Simulation summary

MgHg3Se2Te2 in Cmm2, No. 35, at the lattice parameters of MgCd3Se2Te2
functional: r²SCAN
calculated VBM–CBM gap: 0.28 eV

Rb-Pb-Bi compound RbPbBi in P6_3mc, No. 186, biaxially strained by +2% in the (11-20) plane
functional: HSE
calculated VBM–CBM gap: 0.40 eV

Sc2Se3 (scandium selenide) in Pnma, No. 62
functional: vdW-DF3-opt2
calculated VBM–CBM gap: 0.16 eV
observed: Sc2Se3 (Fddd): band gap = 2.13 eV

SrPbTeO6 in P312
functional: DD-PBE0
calculated VBM–CBM gap: 4.10 eV

Ta-V-Fe compound Ta6VFe in Fmmm, No. 69
functional: r²SCAN
calculated VBM–CBM gap: 0.00 eV

Rb2SrCdSb2 in P-4m2
functional: DD-PBE0
calculated VBM–CBM gap: 1.19 eV

SrBi2O6 (strontium bismuth oxide) in P-31m, No. 162, +3% uniaxial strain parallel to [11-20]
functional: GGA-PBEsol
remark: doubtful: two programs disagree under PBEsol
calculated VBM–CBM gap: 1.12 eV
observed: unstrained SrBi2O6 (PbSb2O6 type, P-31m): band gap = 1.93 eV

Ni-In compound Ni3In in P6_3/mmc, No. 194, biaxially strained by +4.5% in the (0001) plane
functional: r²SCAN
calculated VBM–CBM gap: 0.00 eV
observed: unstrained Ni3In (P63/mmc): band gap = 0 eV (a metal, no gap)

CsIO3 in R3m, No. 160
functional: HSE06@PBE
calculated VBM–CBM gap: 4.18 eV
observed: band gap = 4.2 eV (powder)

Fe7Pt2Co5 in P4/mmm, at 3 GPa
functional: GGA-PBEsol
calculated VBM–CBM gap: 0.00 eV

C4H7I2NS2 in Cc, No. 9
functional: WC
calculated VBM–CBM gap: 2.17 eV

Sn2SeTe in P21/m
functional: rev-vdW-DF2
calculated VBM–CBM gap: 0.00 eV